Computed values

WS2 (tungsten disulfide), nanosheet by PBEsol -> electron affinity 3.76 eV
alpha-lithium metaborate(010) surface, 4.4 Å film by r²SCAN (remark: doubtful: the cell's symmetry or starting geometry may have kept it from a lower structure) -> electron affinity 1.70 eV
1T-platinum diselenide (P-3m1), nanosheet, 1 layer by LDA -> electron affinity 4.66 eV
LiBeP (P4/nmm), (100) surface, 5.4 Å film by HSE06@PBE -> electron affinity 3.41 eV
orthorhombic SnO (tin monoxide) (Pmn2_1), nanosheet, 2 layers by PBE0@PBE -> electron affinity 2.58 eV [experiment: SnO (P4/nmm): electron affinity = 3.8 eV (printed film about 4 nm thick, UPS)]
orthorhombic ordered Ga0.5Al0.5N(100) surface (Pmn2_1), 7.9 Å film by HSE06@PBE -> electron affinity 3.27 eV
Si2N2O (disilicon dinitride oxide), slab model of the (110) surface, about 14 Å thick, with Sb for the outermost N by LDA -> electron affinity 4.51 eV
Sc2GaN3 (P-3m1), (10-10) surface, 5.4 Å film by PBEsol -> electron affinity 3.28 eV
orthorhombic N5Sc3Y2(010) surface (Immm), 7.0 Å film by r²SCAN -> electron affinity 2.86 eV
Cd2PI (P3m1), (11-20) surface, 4.3 Å film by PBE -> electron affinity 3.25 eV
ordered BiCl1.5I1.5, nanosheet by revPBE+D3(BJ) (remark: doubtful) -> electron affinity 4.01 eV
rhombohedral O2SrZr(11-20) surface (R3m), 7.3 Å film by r²SCAN -> electron affinity 2.47 eV
InGaPAs (Cm), (010) surface, 8.3 Å film by PW91 -> electron affinity 3.81 eV
tetragonal SiO2 (silica) (I-4), (110) facet, 6.3 Å film by PBE+D3 -> electron affinity 4.64 eV [experiment: SiO2 (phase not stated): electron affinity = 0.9 eV]
orthorhombic CdSb (cadmium antimonide) (Pbca), (100) facet, 12.8 Å film by r²SCAN -> electron affinity 4.00 eV
cubic indium phosphide(110) surface (F-43m), 10.5 Å film by PBE -> electron affinity 4.13 eV [experiment: electron affinity = 4.4 eV ((110) face, derived from the photoelectric threshold)]
PtS2 (P-3m1), sheet, 2 layers by HSE03 -> electron affinity 4.66 eV
SiSn (Imm2), (100) surface, 8.4 Å film, hydrogen-capped by r²SCAN -> electron affinity 3.35 eV
BiS2SbSe, nanosheet by LAK -> electron affinity 4.84 eV
trigonal AlAs3GaIn(11-20) surface (P3m1), 8.2 Å film by PBE+D3(BJ) -> electron affinity 3.83 eV
trigonal ordered Cd0.5Hg0.5Te(11-20) surface (P3m1), 4.6 Å film by PBE+D3 -> electron affinity 3.40 eV
GeZrO4 (Cmmm), (010) surface, 13.4 Å film by HSE06@PBE -> electron affinity 5.55 eV
β-copper(I) chloride(10-10) surface, 10.0 Å film by PBEsol -> electron affinity 4.23 eV
chernovite (yttrium arsenate), (110) facet, 10.0 Å film by PBEsol -> electron affinity 4.16 eV